cubic Sc₆TiAlN₈ (Fm3̄m) was studied in MACE-MPA-0 (machine-learned potential), where its volume equals 11 Å³ per atom.
Within GLLB-SC, an ultrathin sheet of hexagonal BN (P6̄m2) (3 monolayers) is found to have an electron effective mass of 0.54 electron masses.
Within WC, the (110) surface of CsKF2 (P4/mmm) (11.4 Å film) (remark: doubtful: it includes the strain energy of another functional's geometry) is found to have a surface energy of 0.1 J/m².
Within PBEsol+D3, the 2H-CuInO₂ (112̄0) surface (5.0 Å thick film) is found to have an ionization energy of 4.7 eV.
Within HSE06@PBE, monoclinic ZrO₂ is found to have a computed smallest direct gap of 5.695 eV. In experiments on it, the smallest direct gap is 5.3 eV (monoclinic, electron energy loss spectroscopy).
Within revPBE, monoclinic WMoSi₄ (C2/m) is found to have a density of states within about 0.2 eV of the Fermi level of 0.083 states/eV per atom.
Zr(Nb) in trigonal VTaNbC₃ (P3m1) (on 1 of 4 sublattice sites) was studied in DFT-PBEsol (remark: doubtful: the cells may differ in a second way, such as a distortion that only some of them made, so their differences needn't come from the stated change), where its density of states within about 0.4 eV of the Fermi level equals 0.364 states/eV per atom.
tetragonal Ba₂FeNbO₆ (P4/mmm) was studied in DFT-PBEsol (remark: not the ground state), where its density of states within about 0.4 eV of the Fermi level equals 0.233 states/eV per atom, its spin polarisation near the Fermi level equals -36.69 % and its largest spin moment on one atom equals 3.105 μB.
Within PET-OMat-S (machine-learned potential), V(Co)⁰ in Heusler Co₂MnGa (32-atom supercell, elemental reference states) is found to have a formation energy of 1.2 eV.
Ta(Ti) in hexagonal Na₂CuTiS₄ (P6̄m2) (on 1 of 4 sublattice sites) was studied in DFT-PBE (remark: doubtful), where its density of states within about 0.4 eV of the Fermi level equals 0.510 states/eV per atom.
Within revTPSS, Al substituting for C in LiC (Immm) (under -1.5% of biaxial strain in the (100) plane, 1 in 16) is found to have a net spin moment of the cell of 0.926 μB and a largest spin moment on one atom of 0.085 μB.
the 3C-SiC (1 1 0) surface (F4̄3m) (6.2 Å slab, dangling bonds saturated with H) was studied in DFT-PBE, where its distance between the film's outermost nuclei other than H equals 4.629 Å and its shortest distance between two atoms other than H equals 1.879 Å.
P(Se) in rhombohedral Cd₃HgSeTe₃ (R3m) (on 1 of 4 sublattice sites) was studied in PET-OMAD-S (machine-learned potential), where its substitution energy equals 1.3 eV.
rutile ZnF₂ was studied in DFT (LDA), where its computed band gap equals 3.9 eV. In the lab, ZnF2 (P42/mnm) shows a band gap of 7.0 eV.
Within DFT-r2SCAN, orthorhombic Pb₂NbTiO₆ (Pmm2) is found to have a volume of 13 Å³ per atom.
Within DFT-PBEsol, the (100) surface of Au5CuSn6 (C2/m) (6.6 Å film) is found to have a work function of 4.6 eV.
The (11-20) surface of CuYOS (R3m) (11.4 Å film) was studied in DFT-PBEsol, where its electron affinity equals 2.5 eV.
Alᵢ⁰ in trigonal Al₂PSb (P3m1) (36-atom supercell, elemental reference states) was studied in PET-OMat-S (machine-learned potential), where its formation energy equals 2.0 eV.
trigonal Cd₃MgZn₂Te₆ (P31m) was studied in SevenNet-l3i5 (machine-learned potential), where its formation energy equals -0.5 eV per atom.
Within DFT-PBE, tetragonal Sc₂InN₃ (I4/mmm) is found to have a shear modulus (Hill average) of 122.5 GPa, a Young's modulus (Hill average) of 300.6 GPa, an elastic constant C11 of 374.4 GPa, an elastic constant C12 of 68.64 GPa, an elastic constant C13 of 117.2 GPa and an elastic constant C33 of 298.8 GPa.
Within DFT-HSE06, the orthorhombic SiGeO₄ (1 1 0) surface (C222₁) (15.0 Å thick film) is found to have a computed smallest direct gap of 5.994 eV.
V(C)⁰ (site 1 of 5) in monoclinic HfTa₂Nb₂C₅ (Cm) (30-atom supercell, elemental reference states) was studied in revPBE (remark: doubtful: it includes the strain energy of another functional's geometry), where its formation energy equals 0.5 eV.
Within vdW-DF-C09, Nb₂CAs MAX phase (P6₃/mmc) is found to have a density of states within about 0.4 eV of the Fermi level of 0.357 states/eV per atom.
monoclinic SiGe₅N₈ (Pm) was studied in PBE+D3(BJ), where its computed widest gap near the Fermi level equals 2.465 eV and its computed gap between filled and empty levels equals 2.465 eV.
the orthorhombic CsI₃ (0 0 1) surface (Pnma) (15.7 Å thick film) was studied in DFT-PBEsol, where its computed smallest direct gap equals 1.809 eV. As measured, bulk CsI3 (Pnma) has a band gap of 1.79 eV (single crystal).
Within MACE-MPA-0 (machine-learned potential), V(Co)⁰ in tetragonal CoNiSi₄ (P4/mmm) ((001) biaxial strain ε = -2%, 24-atom cell, relative to the pure elements) is found to have a formation energy of 2.8 eV.
Within DFT-PBE, Nb substituting for Ta in TaRe (Cmmm) (1 in 16) is found to have a density of states within about 0.4 eV of the Fermi level of 0.515 states/eV per atom.
Within PET-MAD-S 1.6 (machine-learned potential), SnSi5Ge2C4 (Pm) is found to have a formation energy of 0.3 eV per atom.
An ultrathin sheet of monoclinic MoSSe (Cm) (2 monolayers) was studied in DFT (LDA) (remark: doubtful), where its electron affinity equals 4.1 eV.
Within MACE-MPA-0 (machine-learned potential), B(Ge) (site 2 of 2) in trigonal Ge₂PbC₃ (P3m1) (on 1 of 8 sublattice sites) (remark: doubtful: it relaxed to a cell whose proportions differ from the given one's by over 8%) is found to have a substitution energy of 0.2 eV.
Within PET-OMAD-S (machine-learned potential), orthorhombic K₂Au₈Sn₃Ge (Fmm2) is found to have a volume of 22 Å³ per atom.
Within DFT-r2SCAN, the orthorhombic MgFeF₄ (1 0 0) surface (Cmmm) (13.3 Å thick film) is found to have a surface energy of 0.7 J/m².